Computed values

- InAl2As3 (space group P3m1), (11-20)-oriented surface, 6.2 Å slab: HSE06@PBE electron affinity (EA) 4.55 eV
- β-Ga2O3 (space group C2/m), (100)-oriented surface, 17.9 Å slab: HSE06@PBE electron affinity (EA) 4.43 eV; vs experimental value: electron affinity = 4 eV (single crystal, (100) face, photoemission spectroscopy)
- Al2CTe (space group R3m), (11-20)-oriented surface, 9.1 Å slab: PBE+D3(BJ) electron affinity (EA) 3.94 eV
- hexagonal CdTe, (11-20)-oriented surface, 11.5 Å slab: GGA-PBEsol electron affinity (EA) 3.86 eV; vs experimental value: CdTe (zinc blende, F-43m): electron affinity = 4.3 eV
- Ga13C2, (0001) thin film, with a thickness of about 12 Å: revPBE electron affinity (EA) 3.42 eV
- ε-InSe (space group P-6m2), atomically thin sheet, 3L: RPBE+D3 electron affinity (EA) 4.49 eV; vs experimental value: InSe (layered, R3m): electron affinity = 4.45 eV (few layers)
- ordered Hf0.5Ti0.5O2 (space group I-4m2), (100)-oriented surface, 7.8 Å slab: LDA electron affinity (EA) 4.31 eV
- InScS3 (space group P63/mmc), (10-10) surface, 7.2 Å film: GGA-PBE electron affinity (EA) 5.04 eV